Simulation summary

With r²SCAN+rVV10, we obtain for HfCuSiAs in P4/nmm a volume of 15.7 Å³/atom.
With r²SCAN+rVV10, we obtain for CsZnPS$_{4}$ in P2$_{1}$ a volume of 25.8 Å³/atom.
Calculations on the zirconium indium lead carbide Zr$_{2}$In$_{2}$Pb$_{5}$C in R$\bar{3}$m with r2SCAN yield a volume of 25.0 Å³/atom.
Calculations on Ta3ReTc2 in P4/mmm with r2SCAN yield a volume of 16.0 Å³/atom.
Calculations on RhTeCl in C2/m with r²SCAN+D4 yield a volume of 23.5 Å³/atom.
Calculations on orthorhombic PdS$_{2}$ in Pbca with r²SCAN+rVV10 yield a volume of 19.1 Å³/atom. When it is measured, the volume is 18.99 Å³/atom (diffraction).
Calculations on RbLi2P in Pmmn with r2SCAN yield a volume of 23.4 Å³/atom.
Calculations on Gd2SnS5 in Pbam with r²SCAN+rVV10 yield a volume of 20.9 Å³/atom. When Gd2SnS5 (Pbam) is measured, the volume is 20.85 Å³/atom (293 K, diffraction).
Calculations on Tl$_{2}$Sn$_{2}$Po$_{3}$ in R$\bar{3}$m with vdW-DF-cx yield a volume of 34.2 Å³/atom.
Calculations on the Ru-Be compound RuBe in Cmcm with r2SCAN yield a volume of 10.5 Å³/atom.
With r2SCAN, we obtain for Be$_{7}$SiN$_{6}$ in Pmn2$_{1}$ a volume of 7.2 Å³/atom.
Calculations on the platinum indium arsenide Pt$_{2}$InAs in P$\bar{6}$m2 with PBEsol yield a volume of 18.7 Å³/atom.
With r2SCAN, we obtain for the potassium zinc oxide K$_{2}$Zn$_{6}$O$_{7}$ in C2/m a volume of 14.0 Å³/atom. When K2Zn6O7 (P42nm) is measured, the volume is 13.20 Å³/atom (diffraction).
With r²SCAN+D4, we obtain for the lithium bismuth copper iodide Li$_{2}$BiCuI$_{6}$ in R3 a volume of 34.9 Å³/atom.
Calculations on the barium lanthanum copper phosphide Ba$_{3}$LaCu$_{8}$P$_{15}$ in C2/c with r2SCAN yield a volume of 18.0 Å³/atom.
With r2SCAN, we obtain for Si$_{5}$H$_{4}$ in Imm2 a volume of 15.7 Å³/atom.